First-principles data

| formula | symmetry | observed | theory | mean atomic volume [Å3/atom] |
|---|---|---|---|---|
| Ba$_2$Mg$_6$Si$_3$ | No. 189 | - | PBEsol | 25.2 |
| Ga2AlInSbAs3 | Pmm2 | - | PBEsol | 25.6 |
| theta-Al$_2$Cu | No. 140 | volume 14.96 Å³/atom (diffraction) | PET-OMat-S (machine-learned potential) | 14.9 |
| Y2MnGa3 | P63/mmc | - | PBEsol | 18.3 |
| Ni5PdSi3 | Amm2 | - | HSEsol | 11.1 |
| CuGeAsSe | No. 160 | - | PET-OMat-S (machine-learned potential) | 22.6 |
| WTiSiC3 | P3m1 | - | PBEsol | 11.9 |
| Ti$_5$Co$_6$Zn | No. 71 | - | r2SCAN | 13.0 |
| SnBr$_2$ (tin(II) bromide) | No. 176 | - | PET-OMAD-S (machine-learned potential) | 30.6 |
| Mn2Fe4Co | R3m | - | MEAM (force field) | 11.9 |
| LaScZnIn | No. 131 | - | HSE06 | 25.5 |
| Ag$_4$TiSiTe$_6$ | No. 8 | - | PBEsol | 29.7 |
| CoSn$_8$ | No. 189 | - | r2SCAN | 25.2 |
| HfZrS$_2$Se$_2$ | No. 11 | - | HSE06+D3 | 24.6 |
| In$_3$AlSb$_4$ | No. 12 | - | SevenNet-l3i5 (machine-learned potential) | 27.8 |
| Ga8Te5SeS2 | Pm | - | r2SCAN+D3(BJ) | 27.5 |